Calculated properties

## BiFeO3 (space group Pcca)
r2SCAN+U results
K_0: 80 GPa
experiment: BiFeO3 (R3c): bulk modulus = 100 GPa (powder, synchrotron XRD in a diamond anvil cell at room temperature)

## Li2Ga (space group Cmcm)
GGA-PBE results
K_0: 33 GPa

## NiB2O4 (space group C2/c)
r2SCAN+U results
K_0: 211 GPa

## CoScTe (space group F-43m)
r2SCAN+rVV10 results
K_0: 125 GPa

## RbNaBe2F6 (space group P-1)
r2SCAN meta-GGA results
K_0: 21 GPa

## LiCaAu2P2 (space group P-3m1)
r2SCAN meta-GGA results
K_0: 62 GPa

## NiCoAlO4 (space group Imma)
r2SCAN+U results
K_0: 217 GPa

## Tl2Pb2Se3 (space group R-3m)
r2SCAN+rVV10 results
K_0: 32 GPa